| compound | symmetry | system | method | volume [Å³/atom] | experiment |
|---|---|---|---|---|---|
| cubic tricobalt tetroxide | - | - | r2SCAN+U+rVV10 | 9.4 | volume = 9.43 Å³/atom (301 K, diffraction) |
| rhombohedral SbOCl9 | R3 | - | r2SCAN+D4 | 26.6 | - |
| monoclinic MoNbSr2O6 | P21/c | - | r2SCAN+U | 13.1 | - |
| hexagonal FeSr4OS4 | P63mc | - | DFT (r2SCAN) | 24.1 | - |
| tetragonal Ni2NaP2 | I4/mmm | - | DFT-PBE | 14.0 | - |
| tetragonal MnNiTl2Cl6 | P4/mmm | - | r2SCAN+U+rVV10 | 23.4 | - |
| rhombohedral Ca2C6S | R-3m | - | r2SCAN+rVV10 | 13.3 | - |
| orthorhombic nickel selenate (NiSeO4) | Cmcm | - | DFT (r2SCAN) | 11.6 | volume = 11.58 Å³/atom (diffraction) |
| Sc2PtSn | Pnma | - | DFT (r2SCAN) | 21.0 | - |
| BiOSe | C2/m | - | r2SCAN+D4 | 20.3 | - |
| ZnCoMnO4 | Imma | - | r2SCAN+U | 10.1 | - |
| orthorhombic CuCs2O2 | Ibam | - | DFT (r2SCAN) | 23.0 | CuCs2O2 (I4/mmm): volume = 23.03 Å³/atom (diffraction) |
| Ir2SiB | Pnma | - | DFT (r2SCAN) | 12.5 | - |
| hexagonal RuSb | P63/mmc | - | DFT (r2SCAN) | 19.0 | RuSb (Pnma): volume = 18.15 Å³/atom (diffraction) |
| tetragonal copper(II) gallate (CuGa2O4) | I41/amd | - | r2SCAN+rVV10 | 10.1 | - |
| orthorhombic hafnium(IV) nitride (Hf3N4) | Cmc21 | - | DFT-PBE | 17.6 | Hf3N4 (I-43d): volume = 10.75 Å³/atom (diffraction) |
| monoclinic NaK2SbS3 | Cc | - | DFT (r2SCAN) | 28.1 | - |
| MgZrF6 | Fm-3m | - | r2SCAN0 | 15.6 | - |
| orthorhombic GaYBa2Te5 | Ima2 | - | DFT (r2SCAN) | 39.4 | GaYBa2Te5 (Cmc21): volume = 34.73 Å³/atom (153 K, diffraction) |
| orthorhombic PdCdO2 | Pmna | - | r2SCANh | 13.9 | - |
| orthorhombic strontium magnesium fluoride (SrMgF4) | Cmc21 | - | DFT (r2SCAN) | 13.3 | SrMgF4 (P21): volume = 13.31 Å³/atom (298 K, diffraction) |
| tetragonal RuFe3K4O8 | P-4 | - | DFT (r2SCAN) | 16.1 | - |
| cubic GaCuScLi | F-43m | - | DFT (r2SCAN) | 15.0 | - |
| tetragonal Cu2KSb2 | I4/mmm | - | r2SCAN+rVV10 | 23.2 | - |
| CdZnTe2 | P-4m2 | - | DFT (r2SCAN) | 31.8 | - |
| orthorhombic Sc3Si2 | Pnma | NSP calculation | DFT-PBE | 20.7 | - |
| rhombohedral MnLi3F7 | R3m | - | r2SCAN+U | 12.5 | - |
| tetragonal strontium azide (Sr(N3)2) | I422 | - | DFT (r2SCAN) | 14.9 | - |
| hexagonal GaMg2 | P-62m | - | DFT-PBE | 20.3 | GaMg2 (P-62c): volume = 20.15 Å³/atom (diffraction) |
| orthorhombic PtCs2Te2 | Immm | - | optB86b-vdW | 37.4 | - |
| tetragonal LiB5S2 | I422 | - | DFT-PBE | 11.7 | - |
| tetragonal HeMnF3 | I4/mcm | - | r2SCAN+U | 11.6 | - |